| compound | space group | system | functional | result | observed |
|---|---|---|---|---|---|
| W2Mo | Fmmm | - | PW91 | volume 16.1 A^3/atom | - |
| hexagonal FeGe | P6/mmm | - | LDA | density of states within about 0.2 eV of the Fermi energy 0.842 states/eV per atom; spin polarization near the Fermi level -35.77 %; maximum local spin moment 1.542 μ_B | ordered moment 1.5 μB (B35-type hexagonal kagome (CoSn type), single crystal, for Fe, neutron scattering) |
| SiGe | R-3m | - | HSE06@PBE | calculated widest band gap in the vicinity of the Fermi level 0.937 eV; calculated E_gap (HOMO-LUMO) 0.937 eV | Si0.5Ge0.5 (alloy, amorphous): optical gap 1.45 eV (film, hydrogenated a-Si,Ge:H, about 50 at.% Ge, glow discharge, Tauc plot) |
| w-BN | P63mc | Si substituting for N, under -0.75% of biaxial strain in the (0001) plane, 1 in 18 | PBE | calculated widest band gap in the vicinity of the Fermi level 2.772 eV; calculated E_gap (HOMO-LUMO) 0.000 eV | undoped BN (hexagonal, P63/mmc): band gap 5.96 eV |
| trigonal Se | P3121 | As substituting for Se, 1 in 27 | PET-OMat-S+D3(BJ) (machine-learned potential) | ΔE_sub 0.31 eV | - |
| (10-10) wurtzite AlP surface | - | film thickness 10.0 Å | MACE-MPA-0 (machine-learned potential) | surface energy σ 0.78 J m-2 | - |
| Ni | Fm-3m | - | PBE | lattice constant a 3.518 Å; volumetric mass density 8.953 g/cc; mean nearest-neighbour distance 2.488 Å; average nearest-neighbor distance around Ni (CN = 12) 2.488 Å | a = 3.52 Å, density 8.9 g/cm³ (fcc, 298 K) |
| In2Ga2Se3Te | P3m1 | neutral Te_{i}, 32-site supercell | PBE+rVV10L | calculated E_gap (HOMO-LUMO) 0.107 eV | - |
| Ga2PSb | P-4m2 | neutral P_{Sb}, +1% biaxial strain in the (001) plane, 32-atom supercell | HSE06@PBE | calculated widest band gap in the vicinity of the Fermi level 0.774 eV; calculated E_gap (HOMO-LUMO) 0.774 eV | - |
| In2AlGaO6 | Cm | - | PBE | volume 12.5 A^3/atom | - |
| LiIn2 | P-3m1 | - | PBE | formation enthalpy -0.16 eV atom⁻¹ | - |
| Y2Sc3N5 | C2/m | neutral V_{Sc} (site 2 of 2), 30-site supercell | PBE | net spin magnetization integrated over the cell 1.047 μ_B; maximum local spin moment 0.115 μ_B | - |